Computed values

orthorhombic HfAl$_{2}$Si (space group Cmcm) by r²SCAN => calculated band gap E$_{g}$ 0.0 eV
rhombohedral Cd$_{5}$ZnSSe$_{5}$ (space group R3), +1% biaxial strain in the (0001) plane by Stillinger-Weber (force field) => volume per atom 27 Å³ per atom
orthorhombic PtSi (space group Pnma), +2% uniaxial strain along [001], other dimensions held by r2SCAN+SOC => electronic DOS in a window of about ±0.2 eV centered on the Fermi energy 0.247 states/eV per atom, total energy per atom referenced to zero strain 5.612 meV atom⁻¹, tension-positive uniaxial stress 5.720 GPa
tetragonal SnCSi$_{6}$ (space group P-42m) by r²SCAN (remark: without LO-TO splitting) => top zone-centre optical mode 558 cm-1
tetragonal Ta$_{3}$In (space group P4/mmm), +0.8% uniaxial strain along [001] by DFT-LDA => calculated band gap E$_{g}$ 0.0 eV
tetragonal LaCuMnGe$_{2}$ (space group I-4m2) by GGA-PBEsol => E$_{form}$ -0.5 eV atom⁻¹
NbWRuC3 (space group Cm) by HSE => calculated band gap E$_{g}$ 0.0 eV
anticotunnite Li$_{2}$S by GGA-PBEsol => lowest zone-center optical phonon frequency (negative if imaginary) 89.69 cm-1, average electronic part of the relative permittivity 4.573, isotropically averaged refractive index n(λ → ∞) 2.138
tetragonal CaRuNiSi$_{2}$ (space group I-4m2) by HSE => volume per atom 16 Å³ per atom
Mn2As (space group P4/nmm) by r²SCAN => electronic DOS in a window of about ±0.2 eV centered on the Fermi energy 0.515 states/eV per atom, spin polarization around the Fermi energy -6.70 %, highest spin moment of any atom 4.009 Bohr magnetons [observed: ordered moment = 3.5 μB (for Mn, neutron powder diffraction)]
SnTaAsO6 (space group P312) by MACE-MPA-0 (machine-learned potential) => volume per atom 12 Å³ per atom
La2Au2Zn4InGa (space group C222) by GGA-PBEsol => calculated band gap E$_{g}$ 0.0 eV
NaCl-type InSe, +3% uniaxial strain along [001] by GGA-PBEsol => electronic DOS in a window of about ±0.2 eV centered on the Fermi energy 0.423 states/eV per atom, avg. Fermi velocity v$_{F}$ 9.368 10⁵ m/s, total energy per atom referenced to zero strain 2.763 meV atom⁻¹, tension-positive uniaxial stress 0.913 GPa
rhombohedral Cs$_{5}$CuSb$_{2}$ (space group R-3m) by GGA-PBEsol => calculated band gap E$_{g}$ 0.9 eV
monoclinic ScSb$_{2}$SeS$_{3}$Br (space group Cm) by r²SCAN => volume per atom 25 Å³ per atom
tetragonal Hf$_{8}$Co$_{2}$MgAg (space group I4/mmm) by DFT-LDA => net spin moment 0.0 μB/atom